{"compound": "SrI2", "space_group": "No. 225", "method": "PET-OMAD-S (machine-learned potential)", "average volume per atom [Å3/atom]": 41.1, "observed": "SrI2 (Pbca): volume = 41.18 Å³/atom (diffraction)"}